Calculated properties

TlMo<sub>3</sub>Te<sub>3</sub> (P6<sub>3</sub>/m) (under uniaxial strain of -0.8% in the [0001] direction) was studied in PBEsol, where its mean strain normal to the load axis equals 0.297 %.
Cr<sub>2</sub>Nb<sub>2</sub>CN (P4mm) (under uniaxial strain of -1.5% in the [100] direction) was studied in PET-OMat-S (machine-learned potential), where its V/N equals 11.5 Å³ per atom.
Within PBEsol, SnGeSi<sub>4</sub>N<sub>8</sub> (Pm) (under uniaxial strain of -3% in the [001] direction) is found to have a cell parameter a of 7.763 angstrom, a lattice constant b of 3.024 angstrom, a c of 7.664 angstrom, a crystallographic density D<sub>x</sub> of 4.310 g/cc, a mean nearest-neighbour distance of 1.756 angstrom and a shortest N nearest-neighbour distance of 1.688 angstrom.
Sn<sub>2</sub>SrAs<sub>2</sub> (R-3m) ((0001) plane strained biaxially by +1.6%) was studied in HSE06+D3(BJ) (remark: doubtful: the step to a band edge, which was taken from another method's bands, may not hold here), where its calculated bandgap equals 0.00 eV.
Within PET-OMat-S (machine-learned potential), ZnCdS<sub>2</sub> (P3m1) is found to have a V/N of 23.1 Å³ per atom.
Mo<sub>2</sub>Ta<sub>2</sub>Ge<sub>3</sub>Si<sub>5</sub> (Amm2) was studied in LDA (VWN), where its electronic density of states near the Fermi level (within about 0.4 eV) equals 0.286 states/eV per atom.
Within PBE, zinc-blende GaP (F-43m) is found to have a calculated bandgap of 1.58 eV. Experiment gives GaP (F-43m) a band gap of 2.3 eV (zincblende, 300 K).
Within PBEsol, Bi<sub>4</sub>ZnMgO<sub>12</sub> (Pm) ((001) plane strained biaxially by +0.8%) is found to have a cell parameter a of 5.387 angstrom, a lattice constant b of 7.917 angstrom, a c of 5.693 angstrom, a crystallographic density D<sub>x</sub> of 7.644 g/cc, a mean nearest-neighbour distance of 2.090 angstrom and a shortest Bi nearest-neighbour distance of 2.076 angstrom.
tetragonal strontium zirconium trioxide was studied in PBEsol, where its V/N equals 13.7 Å³ per atom. Experimentally, SrZrO3 (Pnma) has a volume of 13.79 Å³/atom (diffraction).
NbPtSe4 (P2/m) was studied in PBE, where its electronic density of states near the Fermi level (within about 0.2 eV) equals 0.608 states/eV per atom.
Within r2SCAN, TaTiO<sub>4</sub> (Cmmm) is found to have an electronic density of states near the Fermi level (within about 0.2 eV) of 0.460 states/eV per atom, a spin polarization around the Fermi energy of 74.66 % and a maximum local spin moment of 0.568 μB.
GaScO<sub>3</sub> (R-3) was studied in MACE-MPA-0 (machine-learned potential), where its V/N equals 11.0 Å³ per atom.